DFT results

r2SCAN+rVV10 run on monoclinic ordered In0.125Ga0.875N (001) (space group Cm, No. 8) (remark: from the mean of two faces 0.7 eV apart) finished: CBM depth below vacuum (semi-local functional) = 3.89 eV, IE (semilocal DFT) = 5.74 eV
r²SCAN run on tetragonal Cs3 H6 Lu1 (132) (space group I4/m, No. 87) finished: CBM depth below vacuum (semi-local functional) = 1.64 eV, IE (semilocal DFT) = 4.83 eV
r2SCAN+rVV10 run on hexagonal O7 P2 Si1 (10-10) (space group P63/m, No. 176) (remark: about 1.0 eV less on a face of like energy) finished: CBM depth below vacuum (semi-local functional) = 4.89 eV, IE (semilocal DFT) = 11.86 eV
r2SCAN+rVV10 run on MgCdSe2 (space group P-4m2), (100) surface (remark: from the mean of two faces 0.3 eV apart) finished: CBM depth below vacuum (semi-local functional) = 4.24 eV, IE (semilocal DFT) = 6.28 eV
r2SCAN+rVV10 run on tetragonal O19 Sc2 Zr8 (001) (space group P-4m2, No. 115) (remark: about 1.1 eV more on a face of like energy; a learned potential puts a cut that couldn't be used 0.24 J/m² lower; the crystal distorts in a learned potential) finished: CBM depth below vacuum (semi-local functional) = 3.48 eV, IE (semilocal DFT) = 6.47 eV
r2SCAN+rVV10 run on monoclinic B2 Cu2 S3 Se1 (11-1) (space group C2, No. 5) finished: CBM depth below vacuum (semi-local functional) = 3.44 eV, IE (semilocal DFT) = 5.19 eV
r2SCAN+rVV10 run on triclinic Cs4 Mg1 S3 (010) (space group P-1, No. 2) (remark: about 0.8 eV less on a face of like energy) finished: CBM depth below vacuum (semi-local functional) = 1.13 eV, IE (semilocal DFT) = 3.21 eV
r²SCAN run on K3DySc2O6 (space group C2/m), (131) surface (remark: 4f levels left out) finished: CBM depth below vacuum (semi-local functional) = 0.02 eV, IE (semilocal DFT) = 4.27 eV
r2SCAN+rVV10 run on anatase TiO2 (101) (space group I41/amd, No. 141) finished: CBM depth below vacuum (semi-local functional) = 5.09 eV, IE (semilocal DFT) = 7.60 eV [experiment: ionisation energy = 8.07 eV ((101) face, photoelectron spectroscopy); TiO2 (anatase, I41/amd): electron affinity = 4.1 eV (conduction band minimum relative to vacuum)]
r2SCAN+rVV10 run on monoclinic Cd1 Hg1 In1 O14 Ta3 Tl2 (100) (space group C2/m, No. 12) (remark: about 0.5 eV more on a face of like energy; the crystal distorts in a learned potential) finished: CBM depth below vacuum (semi-local functional) = 6.54 eV, IE (semilocal DFT) = 7.48 eV
r2SCAN+rVV10 run on CsSi3BP4 (space group P1), (001) surface finished: CBM depth below vacuum (semi-local functional) = -0.11 eV, IE (semilocal DFT) = 1.51 eV
r2SCAN+rVV10 run on LaPSe4 (space group P21/m), (001) surface finished: CBM depth below vacuum (semi-local functional) = 4.51 eV, IE (semilocal DFT) = 5.91 eV
r2SCAN+rVV10 run on LiGaTe2 (space group P-4m2), (112) surface (remark: about 1.6 eV less on a face of like energy) finished: CBM depth below vacuum (semi-local functional) = 4.45 eV, IE (semilocal DFT) = 5.51 eV
r²SCAN run on tetragonal ordered ZnSe0.5S0.5 (100) (space group P-4m2, No. 115) finished: CBM depth below vacuum (semi-local functional) = 3.99 eV, IE (semilocal DFT) = 6.07 eV
r2SCAN+rVV10 run on tetragonal Al1 F1 O4 Sr3 (001) (space group P4/nmm, No. 129) finished: CBM depth below vacuum (semi-local functional) = 0.05 eV, IE (semilocal DFT) = 3.49 eV
r2SCAN+rVV10 run on Sr4YBi2AlO12 (space group R-3), (10-14) surface (remark: from the mean of two faces 1.2 eV apart) finished: CBM depth below vacuum (semi-local functional) = 3.01 eV, IE (semilocal DFT) = 5.20 eV
r2SCAN+rVV10 run on orthorhombic Bi1 O9 V3 (010) (space group C2221, No. 20) (remark: about 0.5 eV less on a face of like energy; a learned potential puts a cut that couldn't be used 0.06 J/m² lower) finished: CBM depth below vacuum (semi-local functional) = 6.23 eV, IE (semilocal DFT) = 9.09 eV
r2SCAN+rVV10 run on trigonal ordered Cd0.2Zn0.8S (11-20) (space group P3m1, No. 156) finished: CBM depth below vacuum (semi-local functional) = 4.00 eV, IE (semilocal DFT) = 5.94 eV
r2SCAN+rVV10 run on tetragonal Ga1 O4 Sb1 (100) (space group I41md, No. 109) finished: CBM depth below vacuum (semi-local functional) = 6.44 eV, IE (semilocal DFT) = 8.22 eV
r²SCAN run on rhombohedral C5 N18 Na2 Th8 (0001) (space group R-3m, No. 166) finished: CBM depth below vacuum (semi-local functional) = -0.16 eV, IE (semilocal DFT) = 2.00 eV
r2SCAN+rVV10 run on monoclinic Cd3 Cl1 H1 S3 (001) (space group P21/m, No. 11) finished: CBM depth below vacuum (semi-local functional) = 4.21 eV, IE (semilocal DFT) = 6.30 eV
r²SCAN run on monoclinic Al4 Gd1 Nd3 O12 (121) (space group Pm, No. 6) (remark: 4f levels left out) finished: CBM depth below vacuum (semi-local functional) = 2.66 eV, IE (semilocal DFT) = 7.08 eV
r2SCAN+rVV10 run on tetragonal Ag2 Ga1 In1 Te4 (101) (space group I-4, No. 82) finished: CBM depth below vacuum (semi-local functional) = 4.31 eV, IE (semilocal DFT) = 5.12 eV
r2SCAN+rVV10 run on WMoS4 (space group Amm2), (100) surface finished: CBM depth below vacuum (semi-local functional) = 4.38 eV, IE (semilocal DFT) = 5.42 eV